Simulation summary

| Compound | Space group | Method | Average volume per atom [Å3/atom] | expt. |
|---|---|---|---|---|
| CoNbO4 | I41md | r2SCAN+U | 10.3 | CoNbO4 (C2/m): volume = 11.76 Å³/atom (diffraction) |
| La3Ru7 | P21/m | r²SCAN | 20.9 | - |
| NiPtGeO5 | P-1 | r2SCAN+U | 11.1 | - |
| Sc2SnTe5 | I4/mmm | r2SCAN+rVV10 | 29.2 | - |